## orthorhombic InS, palladium atom occupying an indium lattice site (Pd_{In}), 1 in 16
DD-RSH-CAM results
total magnetization of the cell: 1 μB
maximum site-projected spin moment: 0.605 μB

## HfPd2Cu (P4/mmm, tetragonal)
HSE06 hybrid DFT results
density of electronic states g(E) within roughly 0.4 eV on either side of the Fermi level: 0.244 states/eV per atom

## RhNi4CuAl6 (Amm2), neutral Ni vacancy (site 4 of 4), 24-atom cell
rVV10 results
density of electronic states g(E) within roughly 0.4 eV on either side of the Fermi level: 0.382 states/eV per atom

## SrNiCu2Ga4 (R-3m), (10-10) surface, 3.6 Å film
r2SCAN meta-GGA results
surface formation energy: 1.13 J m⁻²

## Pt (Fm-3m, cubic), antimony at a substitutional site (Sb_{Pt}), 1 in 27
r2SCAN meta-GGA results
lattice constant a: 3.954 angstrom
mean distance between the dopant and its 12 nearest neighbours: 2.797 angstrom
relative variation of the volume per atom: 1.069 %

## Al7As4Sb3 (Imm2, orthorhombic), neutral interstitial hydrogen (H_{i}), 70-atom cell
HSE06 hybrid DFT results
calculated widest gap in the density of states around E_F: 1.402 eV
calculated energy separation between the highest filled and lowest empty states: 0.000 eV
measured: Al7As4Sb3 (alloy, F-43m): band gap 1.64 eV (film, photocurrent spectrum)

## FeCo3Ga2 (P4/mmm), (101) surface, 10.8 Å film
r2SCAN meta-GGA results
remark: doubtful: the reference from which the result counts may be unsound
surface formation energy: 2.52 J m⁻²

## HMnNiO3 (Cmc21, orthorhombic), neutral manganese vacancy (V_{Mn}), 24-atom cell
r2SCAN+rVV10 results
total magnetization of the cell: 3 μB
maximum site-projected spin moment: 2.542 μB

## Mn3PtNi4 (Cmmm, orthorhombic), iron atom occupying a platinum lattice site (Fe_{Pt}), 1 in 4
r2SCAN meta-GGA results
lattice constant a: 5.512 angstrom
b lattice parameter: 11.00 angstrom
c-axis length: 3.261 angstrom
mean distance between the dopant and its 12 nearest neighbours: 2.571 angstrom
relative variation of the volume per atom: -0.560 %

## Ti4GaSn (P-6m2, hexagonal)
HSE06 hybrid DFT results
density of electronic states g(E) within roughly 0.2 eV on either side of the Fermi level: 0.585 states/eV per atom

## HfMoSb (I4/mmm, tetragonal), rhenium atom occupying a molybdenum lattice site (Re_{Mo}), 25% Re
TPSS results
density of electronic states g(E) within roughly 0.4 eV on either side of the Fermi level: 0.465 states/eV per atom

## Cd3Ga2HfO8 (Cm, monoclinic), neutral oxygen vacancy (V_{O}) (site 2 of 8), 28-atom cell, from the pure elements
HSE06 hybrid DFT results
E_form: 5.09 eV